Simulation summary

When Y3CoO6 in Cmc21 is calculated with r2SCANh, the calculated min. direct gap is 2.52 eV, the theoretical density is 5.31 g cm⁻³ and the signed distance to the hull of all other phases (positive above) is 24 meV/atom.

We ran band alignment (HSE06, as a correction to r2SCAN) on the (001) surface of Ruddlesden-Popper Sr2TiO4 and found that its HSE06 conduction band offset relative to cubic SiC is 3.12 eV, its hole barrier height Φh from cubic-phase SiC (HSE06) is -1.83 eV and its minimum band offset relative to cubic SiC at the most stable surface (HSE06) is -1.83 eV.

We ran r²SCAN on PrBi2O4Br in P4/mmm and found that its volume per atom is 18.4 Å3/atom. Experimentally, it has a volume of 17.89 Å³/atom (diffraction).

When HfAl2Ge in I-4m2 is calculated with r²SCAN, the magnetic moment is 0.00 μB per atom.